First-principles data

Formula & Symmetry & Functional & Remark & Calculated electronic band gap [eV] & experiment \\
\hline
hexagonal TaOs3 & P6_3/mmc, no. 194 & r2SCAN & - & 0.0 & - \\
Sc2(CN2)3 & R-3c & HSE06 & - & 4.7 & - \\
Pr5Ru2O12 & C2/m & HSE06 & 4f levels left out & 2.0 & - \\
tetragonal La2Co2O3Te2 & I4/mmm, no. 139 & HSE06 & - & 2.3 & - \\
tetragonal PtSe & P4_2/mmc, no. 131 & HSE06 & - & 1.0 & - \\
orthorhombic La3Pd4Zn4 & Immm, no. 71 & r2SCAN & - & 0.0 & - \\
orthorhombic Ba4InSbO8 & Cmmm, no. 65 & GW (G₀W₀@HSE06) & - & 5.0 & - \\
cubic NaAlO2 & Fd-3m, no. 227 & r2SCAN & - & 2.0 & - \\
trigonal SrCd2Cl6 & P-31m, no. 162 & HSE06 & - & 5.3 & - \\
rhombohedral YIn3Se6 & R3, no. 146 & HSE06 & - & 1.1 & - \\
Cu2SiS3 & Cmc21 & HSE06 & - & 2.4 & Cu2SiS3 (phase not stated): band gap 2.56 eV \\
cubic Bi12SnO20 & I23, no. 197 & HSE06 & - & 3.5 & band gap 2.86 eV (powder, 295 K, diffuse reflectance) \\
Y2MoO6 & P42/mnm & HSE06 & - & 3.3 & - \\
Ag2SiSe3 & P21/c & r2SCAN & - & 1.1 & - \\
orthorhombic LaGe & Cmcm, no. 63 & r2SCAN & - & 0.0 & LaGe (Pnma): band gap 0 eV (a metal, no gap) \\
cubic RbCaF3 & - & HSE06 & - & 8.8 & band gap 10.9 eV \\
Ra8Bi4O17 & Cm & GW (G₀W₀@r²SCAN) & - & 2.3 & - \\
trigonal Sr2GeO4 & P-3m1, no. 164 & HSE06 & - & 4.2 & - \\
orthorhombic TaSe5 & Cmcm, no. 63 & rev-vdW-DF2 & - & 0.0 & - \\
hexagonal WCo7 & P-6m2, no. 187 & r2SCAN & - & 0.0 & - \\
orthorhombic HfWN2 & Pnma, no. 62 & r2SCAN & - & 0.0 & - \\
trigonal Mg5O4(OH)2 & P-3m1, no. 164 & HSE06 & - & 6.0 & - \\
CsCl-type CsI & - & HSE06 & - & 4.8 & band gap 6.14 eV (at 9 K, by three-photon spectroscopy, on a single crystal) \\
cubic Gd2O3 & - & HSE06 & - & 5.2 & band gap 5.3 eV (approximate) \\